DFT results

double perovskite La2MgTiO6 by r2SCANh (remark: of the electrons alone, at long wavelengths) => refractive index 2.13, birefringence 0.0315
manganese tungsten oxide MnWO4 (P2/c, #13) by PBE+U (remark: of the electrons alone, at long wavelengths) => refractive index 2.22, birefringence 0.165; vs lab value: refractive index = 2.22 (huebnerite, at 589 nm), size of the birefringence = 0.13 (hübnerite, single crystal, at 589 nm)
rock-salt LiBr (Fm-3m, #225) by B3LYP (remark: of the electrons alone, at long wavelengths) => refractive index 1.77, birefringence 0.000; vs lab value: refractive index = 1.784 (at 589.3 nm)
orthorhombic DyFeO3 by PBE+D3 (remark: of the electrons alone, at long wavelengths) => refractive index 3.51, birefringence 0.239; vs lab value: size of the birefringence = 0.034 (orthorhombic perovskite, at 633 nm)
orthoferrite YbFeO3 (Pnma) by B3LYP (remark: of the electrons alone, at long wavelengths) => refractive index 2.32, birefringence 0.0466; vs lab value: size of the birefringence = 0.042 (orthorhombic perovskite, at 633 nm)
zinc telluride ZnTe by r2SCAN+D3 (remark: of the electrons alone, at long wavelengths) => refractive index 2.80, birefringence 0.000; vs lab value: refractive index = 3.01 (cubic, point group -43m, single crystal, at 616 nm)
green phase BaGd2CuO5 by PBE+D3 (remark: of the electrons alone, at long wavelengths) => refractive index 2.62, birefringence 0.506
monoclinic Al2Mo3O12, using r2SCAN+D4 cell and atomic positions by r²SCAN (remark: of the electrons alone, at long wavelengths) => refractive index 1.76, birefringence 0.0216
ZnTa2O6 (P42/mnm) by PBE (remark: of the electrons alone, at long wavelengths) => refractive index 2.36, birefringence 0.0788
Be3Al2Si6O18 (P6/mcc, #192), r²SCAN-relaxed geometry by r2SCAN with independent particles and r2SCAN's gap, at long wavelengths => refractive index 1.57, birefringence 0.00283; vs lab value: refractive index = 1.59 (beryl, single crystal, at 589 nm, red gem), size of the birefringence = 0.006 (beryl, single crystal, at 589 nm)
CaWO4 (I41/a), on the r2SCAN structure by HSE06 (remark: on the structure from r²SCAN, of the electrons alone, at long wavelengths) => refractive index 1.86, birefringence 0.0110; vs lab value: refractive index = 1.92 (scheelite, at 589 nm, mean index), size of the birefringence = 0.017 (scheelite, single crystal, natural gem mineral)
chalcopyrite ZnSiAs2 (I-42d, #122) by r²SCAN (remark: of the electrons alone, at long wavelengths) => refractive index 3.30, birefringence 0.0393; vs lab value: refractive index = 3.19 (chalcopyrite, at 10600 nm)